1. Hf2ZnC [Cmcm]: r²SCAN bulk modulus 146 GPa
2. potassium hexachlorotechnetate (K2TcCl6) [Fm-3m]: HSE06+D3 calculated band gap 3.01 eV
3. Be4AlC2N [P3m1]: AFQMC on cohesion (with the RPA's size correction) cohesive energy by AFQMC 5.26 eV per atom, share of the cohesive energy that comes from correlation 29 %
4. BaCaDy2Se4S [Cmc21]: PBE (remark: 4f levels left out) calculated band gap 1.29 eV
5. AuInSe2 [Pccm]: r²SCAN+rVV10 density 7.27 g/cm³, energy above competing phases 18 meV/atom, cohesive energy 3.39 eV/atom
6. ScCuGe [P-62m], compare: elements: RPBE band gap in RPBE 0.00 eV
7. Rh5Ga2Ge [Pbam]: r²SCAN formation energy -0.57 eV per atom
8. NaCu2VSe4 [P2], non-spin-polarized: r²SCAN+rVV10 density 4.48 g/cm³, cohesive energy 3.83 eV/atom
9. K3Mg4H12 [Im-3m]: r²SCAN density of H s states at the Fermi level 0.256 per eV per atom of any kind
10. Mn2CoGa [Ama2]: r²SCAN net magnetic moment 0.00 μB per atom [experiment: Mn2CoGa (F-43m): saturation moment per atom = 0.495 μB (polycrystal, 5 K, SQUID)]
11. Lu4Rh7Ge6 [Im-3m]: PBE volume 16.9 Å³ per atom [experiment: volume = 16.48 Å³/atom (diffraction)]
12. LiGeBO4 [I-4]: PBE formation energy -2.08 eV per atom
13. BiInSe2S [Pnma]: r²SCAN+rVV10 net magnetic moment 0.00 μB per atom
14. BVO (BiVO4) [P2/c]: PBE volume 13.8 Å³ per atom [experiment: BiVO4 (Pbcn): volume = 13.51 Å³/atom (diffraction)]
15. RbKMnAl4O9 [Cmcm]: r²SCAN+U formation energy -2.86 eV per atom
16. ScWF6 [P4/m]: r²SCAN density 4.33 g/cm³, energy above competing phases 169 meV/atom, cohesive energy 5.38 eV/atom
17. half-Heusler YNiBi, compare: mixture: LDA against the same mixture energy in LDA above the mixture of its competing phases -103 meV per atom
18. scheelite-type thallium perrhenate: HSE06 calculated band gap 3.75 eV
19. AgMg2InTe4 [I-4]: HSEsol formation energy -0.69 eV per atom
20. MnTi2Cl6 [P-31m]: r²SCANh calculated least direct gap 2.01 eV, density 2.80 g/cm³
21. Hf2MoRe3 [P63/mmc]: PBE volume 17.6 Å³ per atom
22. Li2La2Co15 [R-3m]: r²SCAN volume 13.4 Å³ per atom
23. ThAu2 [P6/mmm]: r²SCAN formation energy -0.78 eV per atom
24. BaAgInP2 [I-4m2]: HSE06 calculated least direct gap 0.92 eV
25. ThFe8Al4 [I4/mmm]: PBE largest atomic moment 2.29 μB, magnetisation 1.00 T, size of the spin polarisation at Fermi level 32 %, lead of parallel spins over the best other order 102 meV per magnetic atom
26. Ba2NCl [R-3m]: HSE06 volume 27.7 Å³ per atom
27. Ta3Ru2IrB3 [Pmma]: PBE net magnetic moment 0.00 μB per atom
28. BaCuSb [P63/mmc]: r²SCANh net magnetic moment 0.00 μB per atom
29. CuFe3Sb2O8 [R-3m]: r²SCAN net magnetic moment 0.00 μB per atom
30. Na2SbAsSe4 [P1]: r²SCAN net magnetic moment 0.00 μB per atom
31. ordered Cs0.5Li1.5ZnSe2 [P-3m1]: r²SCAN volume 22.6 Å³ per atom
32. K2PtH4 [P42/mnm]: HSE06 calculated band gap 4.44 eV